Within DFT-LDA, ordered In0.5Al0.5P0.5As0.5 (No. 25) (+1.5% [001] uniaxial strain) is found to have a V/N of 23.7 Å³ per atom. Within r2SCAN meta-GGA, ScNaTe2 (No. 113) is found to have a heat of formation of -1.27 eV per atom. Sr2OsGa (R3m) was studied in r2SCAN meta-GGA, where its heat of formation equals -0.09 eV per atom. PtAl3 (No. 11) was studied in EAM (force field) (remark: doubtful: it relaxed to a cell whose proportions differ from the given one's by over 8%), where its V/N equals 15.5 Å³ per atom. Si4GeC3 (No. 215) (-0.8% isotropic strain within the (001) plane) was studied in PET-MAD-S 1.6 (machine-learned potential), where its strain energy equals 1.769 meV per atom and its mean biaxial stress (tension positive) equals -2.764 GPa. Within PET-OMat-S (machine-learned potential), TiTaNi2Al4 (No. 25) (-1% [001] uniaxial strain) is found to have a strain energy of 0.674 meV per atom and a longitudinal stress in uniaxial tension (+) or compression (−) of -1.443 GPa. Within B3LYP, CsCdCl2Br (No. 123) is found to have a V/N of 32.7 Å³ per atom. TiNiCuIn (No. 216) was studied in LAK, where its heat of formation equals -0.20 eV per atom. MoCl6 (No. 162) (P = 2 GPa) was studied in optB86b-vdW (remark: without LO-TO splitting), where its highest phonon wavenumber at q = 0 (without LO–TO splitting) equals 388 cm^-1. Au3PS4 (No. 121) was studied in HSE06 hybrid DFT (remark: doubtful), where its calculated energy band gap equals 0.72 eV. HfSnS2Se2 (No. 164) (-0.5% isotropic strain within the (0001) plane) was studied in r²SCAN+D3(BJ), where its out-of-plane strain normal to (0001) equals 0.298 %. Within rSCAN, AlBN2 (P-4m2) (+1% biaxial strain in the (001) plane) is found to have a strain energy of 2.433 meV per atom and a mean biaxial stress (tension positive) of 5.225 GPa. ordered Ba0.5Ca0.5CdAg (No. 164) was studied in HSE06 hybrid DFT, where its lowest zone-centre optic mode frequency (negative when imaginary) equals 56.42 cm^-1. ordered Zr0.5Ti0.5Te2 (No. 10) (-1.2% isotropic strain within the (100) plane) was studied in r²SCAN-L (remark: doubtful), where its near-Fermi-level density of states (DOS, window half-width ≈ 0.2 eV) equals 0.328 states/eV per atom. Within r2SCAN meta-GGA, MgGaTlSe2Te2 (C2) (+3% shear strain between [001] and [010]) is found to have a calculated lowest direct bandgap of 0.854 eV. ordered Mg0.25Hg0.75O (No. 139) was studied in LAK, where its near-Fermi-level density of states (DOS, window half-width ≈ 0.2 eV) equals 0.077 states/eV per atom. AuCoTe2 (No. 194) was studied in PET-MAD-S 1.6 (machine-learned potential) (remark: without LO-TO splitting), where its highest phonon wavenumber at q = 0 (without LO–TO splitting) equals 262 cm^-1. Within MACE-MPA-0 (machine-learned potential), La2Co4Bi3As (No. 38) is found to have a heat of formation of -0.30 eV per atom. MgSc3Ru2 (P4/mmm) was studied in AM05, where its near-Fermi-level density of states (DOS, window half-width ≈ 0.2 eV) equals 0.600 states/eV per atom. Ca3In3S3ICl2 (No. 8) was studied in HSE06 hybrid DFT, where its calculated energy band gap equals 2.76 eV. AgZn2GaTe4 (I-42m) was studied in DFT (PBEsol), where its V/N equals 28.8 Å³ per atom. Nb7Au (No. 123) was studied in MACE-MPA-0 (machine-learned potential), where its elastic stiffness constant C44 equals 38.81 GPa, its ν (Hill average) equals 0.383, its polycrystalline longitudinal sound velocity equals 4.970 km/s, its transverse sound velocity vt of the polycrystalline aggregate equals 2.168 km/s and its Debye characteristic temperature from elastic data equals 277.5 K. Within PBEsol on HSE06 bands with spin–orbit coupling, ordered MgS0.5Se0.5 (No. 115) (+1.2% [001] uniaxial strain) is found to have a μn (directional avg., T = 300 K) of 240.8 cm²/(V s), a μe along the stress axis at 300 K of 248.8 cm²/(V s), a μn (⊥ stress, avg., 300 K) of 236.9 cm²/(V s), a directionally averaged hole mobility at 300 K of 14.31 cm²/(V s), a 300 K mobility of holes in the loading direction of 8.306 cm²/(V s) and an average hole mobility perpendicular to the stress at 300 K of 17.32 cm²/(V s). In the lab, NaAlSi (P4/nmm) shows a volume of 21.03 Å³/atom (diffraction). NaAlSi (P63/mmc) was studied in vdW-DF, where its V/N equals 24.5 Å³ per atom. Within DFT (PBEsol), CaMg7O8 (No. 156) (remark: without LO-TO splitting) is found to have a highest phonon wavenumber at q = 0 (without LO–TO splitting) of 574 cm^-1. Within OFR2, WNb5C6 (No. 187) is found to have a heat of formation of -0.28 eV per atom. Within DFT (PBEsol), Sc3Pd2Cu (No. 123) is found to have a heat of formation of -0.69 eV per atom. Within EV93, In2LuAlSe4S2 (P1) is found to have a mean high-frequency relative permittivity of 8.416 and a mean long-wavelength refractive index of 2.901. Within MN12-SX, ordered CdS0.2Te0.8 (No. 160) (-1.6% [1-100] uniaxial strain) is found to have a calculated energy band gap of 0.98 eV. Within HSE06 hybrid DFT, ScMoN3 (No. 40) (+3% isotropic strain within the (100) plane) is found to have a calculated energy band gap of 1.76 eV. Within r2SCAN meta-GGA, strontium hafnate (No. 12) is found to have a V/N of 15.1 Å³ per atom. Within BEEF-vdW, CsLaSe2O8 (P-3m1) is found to have a Hill shear modulus of 8.11 GPa, a modulus of elasticity (Hill average) of 21.38 GPa, an elastic stiffness constant C11 of 41.15 GPa, an elastic stiffness constant C12 of 29.10 GPa and an elastic stiffness constant C13 of 9.76 GPa.